Simulation summary

With DFT-HSE06, we obtain for a neutral Co vacancy in TiIrCoAl (P4mm) (32-atom cell, from the pure elements) (remark: doubtful: it includes the strain energy of another functional's geometry) a ΔEf of -3.87 eV.
With DFT-PBEsol, we obtain for Sb substituting for Nb in 1T-NbS2 (P-3m1) (1 in 9) (remark: doubtful: it includes the strain energy of another functional's geometry) a ΔE_sub of 3.28 eV.
Calculations on a neutral Al-on-Ag antisite (next to 5 Ag, 5 Al and 2 Y) in YAg7Al5 (C2) (26-atom cell, from the pure elements) with TM (remark: doubtful: it includes the strain energy of another functional's geometry) yield a ΔEf of 0.22 eV.
In experiments on O4V2Zn (I41/amd), the ordered moment is 0.65 μB (for V, 1.8 K, neutron powder diffraction). With DFT (LDA), we obtain for tetragonal spinel O₄V₂Zn a density of states within about 0.4 eV of the Fermi energy of 0.646 states/eV per atom and a highest spin magnetic moment among all atomic sites of 1.419 μB.
Calculations on the (11-20) surface plane of CGaZr₂ (R-3m, #166) (4.9 Å film) with DFT-PBEsol yield a specific surface energy of 2.33 J/m².
With optPBE-vdW, we obtain for the neutral Ca vacancy in CaCuSn (P31m, #157) (27-atom cell, from the pure elements) (remark: doubtful: it includes the strain energy of another functional's geometry) a ΔEf of 2.21 eV.
With DFT-r2SCAN, we obtain for a two-dimensional crystal of RhSbSe₄ (C2/m, #12) (2 layers) an electron affinity χ of 4.87 eV.
With DFT-HSE06, we obtain for the (110) surface plane of AgS₂Y (C2/m, #12) (11.5 Å film) an electron affinity χ of 2.76 eV.
With SevenNet-l3i5 (machine-learned potential), we obtain for the (010) surface plane of BiO₈SbSc₂ (Cmmm, #65) (6.9 Å film) a specific surface energy of 0.46 J/m².
Calculations on the (010) surface plane of Al₂GaHf₃NiPd₂ (Amm2, #38) (18.2 Å film) with DFT-r2SCAN yield a vacuum work function of 4.10 eV.
With DFT-PBEsol, we obtain for a (100) slab of AuTaW (about 8 Å thick) a lattice parameter a of 3.290 angstrom, a b of 9.210 angstrom, an avg. NN distance rNN of 2.707 angstrom and an out-of-plane distance between the outermost atoms of 6.925 angstrom.
With r2SCAN+SOC, we obtain for the neutral Sn vacancy (site 3 of 4) in La₂MgSn₉ (P4/mmm, #123) (24-atom cell, from the pure elements) (remark: doubtful) a ΔEf of 0.86 eV.